Computed values

Within vdW-DF2, HfWSi2C4 [P3m1] (P3m1 order with 40% unlike pairs) (remark: doubtful: it includes the strain energy of another functional's geometry) is found to have an energy measured from that of the P3m1 ordering with an unlike-pair fraction of 20% of 71.98 meV per atom.

barium strontium chromium oxide (Ba3Sr3Cr5O15) [P1] was studied in r2SCAN meta-GGA, where its largest on-site spin moment equals 2.770 μ_B.

Within r2SCAN meta-GGA, Fe2Rh5Pt [I4/mmm] (+1.5% biaxial strain in the (001) plane) is found to have a strain along the (001) plane normal of -1.696 %.

Within HSE06 hybrid DFT, Mg4Pd2GaAl intermetallic [P-6m2] is found to have a calculated band gap E_g of 0.00 eV.

ZrPd6Bi [P4/mmm] was studied in rev-vdW-DF2, where its V/N equals 17.0 Å³ per atom.

In experiments on FePd3 (ordered AuCu3 type, Pm-3m), the ordered moment is 2.73 μB (for Fe). Within DFT-LDA, FePd3 intermetallic [Pmmn] (90° spin-spiral state) is found to have a largest on-site spin moment of 3.205 μ_B and an energy difference E − E(ferromagnetic start) of 89.74 meV per Fe atom.

Within rMS-RPBEl, SrTaO3 [Pm-3m] (on the lattice of SrVO3) is found to have a calculated band gap E_g of 0.00 eV.

TaSe5 [Cmcm] (at 3 GPa) was studied in r²SCAN+D3(BJ), where its N(E) within ~0.4 eV of E_F equals 0.346 states/eV per atom.

γ-tungsten oxide (W18O49) was studied in BLYP, where its N(E) within ~0.4 eV of E_F equals 0.187 states/eV per atom.

Ag7Al intermetallic [Fmmm] was studied in DFT (PBEsol), where its formation enthalpy equals -0.05 eV/atom.

VPt3Zn2 intermetallic [P4/mmm] (+1.6% equibiaxial strain in (001)) was studied in SevenNet-l3i5 (machine-learned potential), where its strain-induced change in total energy equals 4.700 meV per atom and its average of the two in-plane principal stresses (tension taken as positive) equals 3.145 GPa.

Within HSE06 hybrid DFT, Ti3Mo2Cu [P4/mmm] is found to have a V/N of 15.4 Å³ per atom.

Cr4NiGaC2 [P-6m2] was studied in r2SCAN meta-GGA, where its N(E) within ~0.2 eV of E_F equals 0.956 states/eV per atom.

Within SCAN, Ru4CoPtAl6 [P4/mmm] (+1% biaxial strain in the (001) plane) is found to have a calculated band gap E_g of 0.00 eV.

CdScPdNi intermetallic [P-43m] was studied in PET-OMat-S (machine-learned potential), where its V/N equals 16.8 Å³ per atom.

barium tantalum oxide (BaTaO3) [Pm-3m] was studied in DFT (PBEsol), where its N(E) within ~0.2 eV of E_F equals 0.229 states/eV per atom.

Within HSE06 hybrid DFT, Mg2SiS4 [P-3m1] is found to have a V/N of 19.9 Å³ per atom.

Within r²SCAN+SOC, CuSnBi intermetallic [R-3m] (remark: doubtful) is found to have a N(E) within ~0.2 eV of E_F of 0.429 states/eV per atom.

Ga2AlN2P [P63mc] was studied in HSE06 hybrid DFT (remark: doubtful: it includes the strain energy of another functional's geometry), where its formation enthalpy equals -0.45 eV/atom.

Mg3HgZnSe5 [R3m] was studied in TASK, where its hole effective mass (harmonic mean over directions) equals 0.432 m₀.

tin lead oxide (Sn3PbO8) [Pm] (-1% equibiaxial strain in (001)) was studied in CAM-B3LYP, where its E_onset (α = 10 μm⁻¹) equals 5.767 eV, its spectral reflectance at 589 nm equals 9.608 %, its RI at 589 nm equals 1.898, its k (589 nm) equals 0.000, its RI at 193 nm equals 2.255 and its k (193 nm) equals 0.345.

Within rev-vdW-DF2, GeSnO2I2 [P4mm] is found to have a N(E) within ~0.2 eV of E_F of 0.379 states/eV per atom.

When unstrained Tl2Te (C2/c) is measured, the volume is 32.68 Å³/atom (293 K, diffraction). Within r2SCAN meta-GGA, thallium telluride (Tl2Te) [P-3m1] (+1.5% equibiaxial strain in (0001)) is found to have a V/N of 36.6 Å³ per atom.

Within rev-vdW-DF2, GeSn3S6Te2 [P3m1] (+1.12% [11-20]/[1-100] shear strain) is found to have a strain-induced change in total energy of 0.137 meV per atom and a shear component of the stress tensor of 0.197 GPa.